DFT results

Within hybrid DFT (HSE06), orthorhombic CsSrTaO₄ in Cmcm, #63 is found to have a total magnetic moment per atom of 0.00 μ_B/atom.
Rh3PS4 in Cc was studied in hybrid DFT (HSE06), where its theoretical smallest direct gap equals 1.46 eV.
As measured, LaSeF (P4/nmm) has a band gap of 2.3 eV (powder, diffuse reflectance). PbFCl-type lanthanum fluoroselenide in P4/nmm, #129 was studied in hybrid DFT (HSE06), where its theoretical Eg equals 1.93 eV.
hexagonal SrBe₃O₄ in P6̄2c, #190 was studied in derived from r²SCAN and from AFQMC on cohesion (with the RPA's size correction), where its cohesive energy density (CED) by auxiliary-field QMC equals 0.584 eV/Å³.
tetragonal LiAlS₂ (lithium aluminum disulfide) in I4̄2d, #122 was studied in hybrid DFT (HSE06), where its theoretical Eg equals 4.60 eV.
Within DFT (r2SCAN), LaNi4Pt in Cmmm is found to have a cell volume per atom of 14.9 Å³/atom.
monoclinic NaMnSi₂O₆ in C2/c, #15 was studied in r²SCAN+U+rVV10, where its maximum local moment m_max equals 3.33 μB, its magnetisation μ0M equals 0.44 T and its energy gain of the FM state over the most stable alternative spin configuration equals 1 meV per magnetic atom.
Within DFT (r2SCAN), rhombohedral B₃AsS₆ in R3, #146 is found to have a cell volume per atom of 28.6 Å³/atom.